EuIr₃P [P4/nmm, tetragonal] was studied in r2SCAN, where its formation energy equals -0.68 eV per atom.
Co₂NbGe [Fm3̄m, cubic] was studied in r2SCAN, where its net magnetic moment equals 0.74 μB per atom.
LiCaSbO₄ [P2/m, monoclinic] was studied in r2SCAN, where its volume equals 12.8 Å³ per atom.
Within r2SCAN, CaCO₃ [P2₁/c, monoclinic] is found to have a bulk modulus of 66 GPa. Experimentally, CaCO3 (calcite, R-3c) has a bulk modulus of 70 GPa.
Within HSE06, Th2AsON [P2/m] is found to have a computed band gap of 1.21 eV.
KPaOF₄ [P1̄, triclinic] was studied in r2SCAN, where its net magnetic moment equals 0.00 μB per atom.
Within r2SCAN, Sr₂Ge₂F [C2/m, monoclinic] is found to have a computed band gap of 0.00 eV.
Within HSE06, chalcopyrite ZnGeAs₂ is found to have a computed least direct gap of 0.87 eV. In the lab, ZnGeAs2 (I-42d) shows a band gap of 1.15 eV.